Calculated properties

According to evGW0, Li<sub>3</sub>OBr [Cmcm] has a theoretical band gap of 6.51 eV.

According to r²SCAN, the (221) face of A15 Mo<sub>3</sub>Al has a surface energy of 3.24 J/m2.

At the VASP (PBE-D3) level, the H<sub>2</sub>O/LiCl(001) adsorption system at a substrate strain of −1% shows a binding energy of 0.469 eV.

At the HSE06 level, LiMg2MnH6 [Fm-3m] shows a theoretical band gap of 3.79 eV.

According to r²SCAN, the (010) face of Pt<sub>3</sub>P<sub>2</sub> [Pccn] has a work function of 5.24 eV.

According to r2SCAN+rVV10, wurtzite MgTe has a formation energy of -1.03 eV/atom. Experimentally, MgTe (P63mc) has a formation enthalpy of -208 kJ/mol (powder, tabulated experimental enthalpy).

At the r2SCAN+rVV10 level, MgSnCl6 [P312] shows a density of 2.91 g/cm³, an energy above competing phases of -31 meV/atom and a cohesive energy of 3.25 eV/atom.

According to r²SCAN, CaAl<sub>2</sub>Se<sub>4</sub> [Cccm] has a density of 3.83 g/cm³ and a cohesive energy of 4.17 eV/atom.